Calculated properties

We ran r2SCAN+D3 on 2H-tungsten diselenide and found that its volume is 20.5 Å³ per atom. Experiment gives WSe2 (P63/mmc) a volume of 20.15 Å³/atom (diffraction).

We ran BEEF-vdW on calcite-type gallium borate in R$\bar{3}$c and found that its volume is 9.0 Å³ per atom. As measured, it has a volume of 8.53 Å³/atom (100 K, diffraction).

We ran HSEsol on chalcopyrite silver gallium sulfide in I$\bar{4}$2d and found that its electronic permittivity is 5.93. When AgGaS2 (I-42d) is measured, the electronic permittivity is 5.7 (chalcopyrite).

When EuK$_2$SiSe$_5$ in P2$_1$/c is calculated with HSE06+D3, the magnetic moment is 0.78 μB per atom.